{"compound": "half-Heusler TiIrSb", "space_group": "F-43m", "method": "hybrid DFT (HSE06)", "calculated band gap [eV]": 1.7, "lab value": "optical gap = 2.4 eV (diffuse reflectance)"}
{"compound": "YSbTe", "space_group": "P4/nmm, tetragonal", "method": "DFT (PBEsol)", "phonon-limited resistivity at 300 K along the best direction [μΩ cm]": 17.77, "ratio of the highest to the lowest resistivity by direction": 11.97, "resistivity at 300 K of a square wire 8 nm wide [μΩ cm]": 53.1}